Simulation summary

| Compound | Space group | System | Method | Result | measured |
|---|---|---|---|---|---|
| AlSb (aluminium antimonide) | F-43m, cubic | - | LDA | Voigt–Reuss–Hill shear modulus 30.39 GPa; VRH Young's modulus 77.28 GPa; elastic stiffness coefficient c<sub>11</sub> 84.41 GPa; elastic stiffness coefficient c<sub>12</sub> 42.42 GPa; elastic stiffness coefficient c<sub>44</sub> 38.93 GPa | shear modulus 31.9 GPa, Young's modulus 79.4 GPa (zincblende, isotropic polycrystal average), C11 89.4 GPa (300 K), C12 43.41 GPa (zinc blende, 300 K), C44 40.76 GPa (zinc blende, 300 K) |
| ordered Si<sub>0.5</sub>Ge<sub>0.25</sub>Sn<sub>0.25</sub> | Pmm2, orthorhombic | - | PBEsol | Voigt–Reuss–Hill shear modulus 44.35 GPa; VRH Young's modulus 110.1 GPa; Poisson's ratio (Voigt–Reuss–Hill average) 0.241; H<sub>V</sub> (empirical estimate) 6.696 GPa; longitudinal sound velocity v<sub>l</sub> (polycrystalline) 5.493 km s⁻¹; transverse acoustic velocity v<sub>T</sub> in polycrystalline form 3.208 km s⁻¹ | - |
| ordered Hf<sub>0.5</sub>Ti<sub>1.5</sub>N | Amm2, orthorhombic | - | PET-OMat-S (machine-learned potential) | Voigt–Reuss–Hill shear modulus 108.9 GPa; VRH Young's modulus 274.8 GPa; Poisson's ratio (Voigt–Reuss–Hill average) 0.261; longitudinal sound velocity v<sub>l</sub> (polycrystalline) 6.786 km s⁻¹; transverse acoustic velocity v<sub>T</sub> in polycrystalline form 3.858 km s⁻¹; Debye temperature Θ<sub>D</sub> from the average sound velocity 539.8 K | - |
| B1 lead monoselenide | - | at 2 gigapascals | PBE | Voigt–Reuss–Hill shear modulus 29.64 GPa; VRH Young's modulus 75.51 GPa; elastic stiffness coefficient c<sub>11</sub> 139.0 GPa; elastic stiffness coefficient c<sub>12</sub> 13.98 GPa; elastic stiffness coefficient c<sub>44</sub> 17.05 GPa | PbSe (Fm-3m) at ambient pressure: shear modulus 26.2 GPa (isotropic average of measured elastic constants), C11 123.7 GPa (300 K); PbSe (clausthalite, Fm-3m) at ambient pressure: Young's modulus 66.9 GPa; PbSe (cubic, Fm-3m) at ambient pressure: C12 19 GPa, C44 16 GPa |
| Janus SnSSe | - | under biaxial strain of +3% in the (0001) plane | PBE+D3(BJ) | Voigt–Reuss–Hill shear modulus 19.46 GPa; VRH Young's modulus 48.53 GPa; elastic stiffness coefficient c<sub>11</sub> 93.87 GPa; elastic stiffness coefficient c<sub>12</sub> 25.33 GPa; elastic stiffness coefficient c<sub>13</sub> 18.39 GPa | - |
| Si<sub>2</sub>N<sub>2</sub>O (disilicon dinitride oxide) | Cmc2<sub>1</sub>, orthorhombic | - | PET-OMAD-S (machine-learned potential) | Voigt–Reuss–Hill shear modulus 97.02 GPa; VRH Young's modulus 232.2 GPa; Poisson's ratio (Voigt–Reuss–Hill average) 0.196; longitudinal sound velocity v<sub>l</sub> (polycrystalline) 9.620 km s⁻¹; transverse acoustic velocity v<sub>T</sub> in polycrystalline form 5.913 km s⁻¹; Debye temperature Θ<sub>D</sub> from the average sound velocity 848.8 K | shear modulus 92 GPa (ceramic, hot-pressed), Young's modulus 230 GPa (ceramic, extrapolated to zero porosity, MgO additive, ultrasonic phase comparison), Poisson's ratio 0.2 (ceramic, hot-pressed) |
| Co2ZrSi2 | I4/mmm | at 20 GPa | PET-OMAD-S (machine-learned potential) | Voigt–Reuss–Hill shear modulus 135.7 GPa; VRH Young's modulus 348.5 GPa; elastic stiffness coefficient c<sub>11</sub> 397.1 GPa; elastic stiffness coefficient c<sub>12</sub> 208.2 GPa; elastic stiffness coefficient c<sub>13</sub> 191.0 GPa; elastic stiffness coefficient c<sub>33</sub> 444.6 GPa | - |
| SnSi7 | P3m1 | - | PET-OMAD-S (machine-learned potential) | Voigt–Reuss–Hill shear modulus 40.10 GPa; VRH Young's modulus 103.0 GPa; elastic stiffness coefficient c<sub>11</sub> 136.9 GPa; elastic stiffness coefficient c<sub>12</sub> 54.71 GPa; elastic stiffness coefficient c<sub>13</sub> 40.81 GPa; elastic stiffness coefficient c<sub>33</sub> 168.7 GPa | - |
| O3-NaScO<sub>2</sub> | - | - | PBEsol | Voigt–Reuss–Hill shear modulus 75.37 GPa; VRH Young's modulus 184.3 GPa; elastic stiffness coefficient c<sub>11</sub> 276.1 GPa; elastic stiffness coefficient c<sub>12</sub> 70.04 GPa; elastic stiffness coefficient c<sub>13</sub> 40.46 GPa | - |
| HfTa<sub>3</sub>Al<sub>2</sub>C<sub>2</sub> | P3m1, trigonal | - | PET-OMat-S (machine-learned potential) | Voigt–Reuss–Hill shear modulus 109.2 GPa; VRH Young's modulus 270.6 GPa; elastic stiffness coefficient c<sub>11</sub> 306.3 GPa; elastic stiffness coefficient c<sub>12</sub> 94.87 GPa; elastic stiffness coefficient c<sub>13</sub> 113.5 GPa; elastic stiffness coefficient c<sub>33</sub> 298.7 GPa | - |
| TiRu | R-3m, rhombohedral | - | PET-OMAD-S (machine-learned potential) | Voigt–Reuss–Hill shear modulus 103.1 GPa; VRH Young's modulus 265.0 GPa; elastic stiffness coefficient c<sub>11</sub> 396.4 GPa; elastic stiffness coefficient c<sub>12</sub> 110.9 GPa; elastic stiffness coefficient c<sub>44</sub> 82.68 GPa; maximum zone-centre phonon frequency ω<sub>max</sub> of the modelled cell 268.5 cm^-1 | - |
| RbLuTe<sub>2</sub> | R-3m, rhombohedral | - | PET-OMAD-S (machine-learned potential) | Voigt–Reuss–Hill shear modulus 15.12 GPa; VRH Young's modulus 38.52 GPa; elastic stiffness coefficient c<sub>11</sub> 46.05 GPa; elastic stiffness coefficient c<sub>12</sub> 16.25 GPa; elastic stiffness coefficient c<sub>13</sub> 20.10 GPa; elastic stiffness coefficient c<sub>33</sub> 52.19 GPa | - |
| rock-salt ScN | Fm-3m | - | PET-OMAD-S (machine-learned potential) | Voigt–Reuss–Hill shear modulus 164.0 GPa; VRH Young's modulus 383.8 GPa; elastic stiffness coefficient c<sub>11</sub> 408.9 GPa; elastic stiffness coefficient c<sub>12</sub> 86.37 GPa; elastic stiffness coefficient c<sub>44</sub> 165.8 GPa; Poisson's ratio (Voigt–Reuss–Hill average) 0.170 | - |
| In<sub>2</sub>S<sub>3</sub> (diindium trisulfide) | Cc, monoclinic | - | PET-OMAD-S (machine-learned potential) | Voigt–Reuss–Hill shear modulus 12.49 GPa; VRH Young's modulus 31.36 GPa; Poisson's ratio (Voigt–Reuss–Hill average) 0.256; longitudinal sound velocity v<sub>l</sub> (polycrystalline) 2.993 km s⁻¹; transverse acoustic velocity v<sub>T</sub> in polycrystalline form 1.715 km s⁻¹; Debye temperature Θ<sub>D</sub> from the average sound velocity 192.8 K | - |
| D022 NbGa<sub>3</sub> | - | - | PET-OMAD-S (machine-learned potential) | Voigt–Reuss–Hill shear modulus 69.02 GPa; VRH Young's modulus 174.4 GPa; elastic stiffness coefficient c<sub>11</sub> 205.3 GPa; elastic stiffness coefficient c<sub>12</sub> 122.1 GPa; elastic stiffness coefficient c<sub>13</sub> 53.47 GPa; elastic stiffness coefficient c<sub>33</sub> 237.3 GPa | - |
| chalcopyrite cadmium silicon diarsenide | I-42d, tetragonal | - | PBEsol | Voigt–Reuss–Hill shear modulus 32.24 GPa; VRH Young's modulus 83.38 GPa; elastic stiffness coefficient c<sub>11</sub> 100.3 GPa; elastic stiffness coefficient c<sub>12</sub> 50.58 GPa; elastic stiffness coefficient c<sub>13</sub> 54.13 GPa | - |